First-principles data

| Compound | Symmetry | Case | Method | Remark | Result | measured |
|---|---|---|---|---|---|---|
| orthorhombic AlBiGaN | Pmn21, No. 31 | - | hybrid DFT (HSE06) | doubtful: it includes the strain energy of another functional's geometry | formation enthalpy -0.1 eV/atom | - |
| triclinic Cd2S3Se3Zn4 | P1, No. 1 | - | M06-SX | - | computed energy gap 2.4 eV | - |
| rhombohedral AgMo | R-3m, No. 166 | - | DFT (r2SCAN) | - | N(E) within ~0.2 eV of E_F 0.741 states/eV per atom; average Fermi velocity 6.153 10⁵ m/s | - |
| orthorhombic LiOTl | Pmmn, No. 59 | - | MVS | - | computed energy gap 0.3 eV | - |
| tetragonal HfMgRh4Zn2 | I4mm, No. 107 | - | DFT-LDA | - | N(E) within ~0.4 eV of E_F 0.373 states/eV per atom | - |
| SbS2 | C2/m | +3% biaxial strain in the (001) plane | TASK | - | computed lowest direct bandgap 1.738 eV | - |
| orthorhombic Cu8GaGe2 | Immm, No. 71 | - | DFT (PBEsol) | - | lowest zone-center optical phonon frequency (negative if imaginary) 62.79 1/cm | - |
| tetragonal ferric phosphate | I41/a, No. 88 | under an applied pressure of 6 GPa | r²SCAN+rVV10 | - | V/N 9 A^3/atom | FePO4 (P3121) at ambient pressure: volume 13.66 Å³/atom (293 K, diffraction) |
| rhombohedral manganese hexafluorozirconate | R-3, No. 148 | - | DFT (r2SCAN) | - | bulk modulus B_0 11 GPa | - |
| monoclinic ClF3H2Na6 | Cm, No. 8 | - | DFT (PBEsol) | - | isotropic shear modulus μ (Hill approximation) 20.48 GPa; aggregate Young's modulus Y (VRH) 50.68 GPa; VRH Poisson's ratio 0.237; polycrystalline longitudinal sound velocity 5.180 km/s; speed of sound (shear waves, polycrystal) 3.040 km/s | - |
| triclinic ordered AgGaS0.5Se1.5 | P1, No. 1 | P1-type order, 58% pairs of dissimilar atoms | DFT (PBEsol) | - | formation enthalpy -0.4 eV/atom | - |
| monoclinic ordered Cs0.5Rb0.5KPtTe2 | C2, No. 5 | (010) plane strained biaxially by +0.5% | DFT (r2SCAN) | - | computed lowest direct bandgap 1.512 eV | - |